Computed values

## NbAu2 (P6/mmm)
BEEF-vdW results
volume: 18 Å³ per atom
measured: volume 16.69 Å³/atom (diffraction)

## B1 Pt2 (#194), ε_biax = +0.75% in the (0001) plane
PET-OMat-S (machine-learned potential) results
volume: 13 Å³ per atom

## ordered IrSbSe0.75S0.25 (#146)
DFT (PBEsol) results
volume: 19 Å³ per atom

## Al3 As2 N1 (#44)
DFT (PBEsol) results
volume: 18 Å³ per atom

## ordered Cs0.5K0.5MgSb0.25As0.75 (#107)
HSE06 hybrid DFT results
volume: 31 Å³ per atom

## Bi2 In5 O14 Y1 (#12)
r2SCAN meta-GGA results
volume: 13 Å³ per atom

## Mg2V2O7 (magnesium pyrovanadate) (#12), ε_biax = -1.5% in the (100) plane
PET-MAD-S 1.6 (machine-learned potential) results
volume: 12 Å³ per atom
measured: unstrained Mg2V2O7 (P-1): volume 12.13 Å³/atom (diffraction)

## AlBiCl6 (P312)
r2SCAN+D3(BJ) results
volume: 27 Å³ per atom
measured: AlBiCl6 (P21/c): volume 29.79 Å³/atom (diffraction)

## Sr3CaN2Br2 (Pm)
DFT (PBEsol) results
volume: 23 Å³ per atom

## As1 Ga3 P1 Sb1 (#156)
r2SCAN meta-GGA results
volume: 24 Å³ per atom

## Au1 Cd3 Rh2 Zn6 (#107)
PET-OMat-S (machine-learned potential) results
volume: 17 Å³ per atom

## Al1 Ga1 O4 Pb1 (#125)
B3LYP results
volume: 15 Å³ per atom

## S2 Se2 Te2 Ti3 (#156)
rVV10 results
volume: 23 Å³ per atom

## ordered In0.75Al0.25As (#25)
MACE-MPA-0 (machine-learned potential) results
volume: 28 Å³ per atom

## ordered Sn0.9Si0.1 (#160), ε_biax = +1% in the (0001) plane
r2SCAN meta-GGA results
volume: 34 Å³ per atom

## MgZn3S2Se2 (Amm2)
PET-OMat-S (machine-learned potential) results
volume: 23 Å³ per atom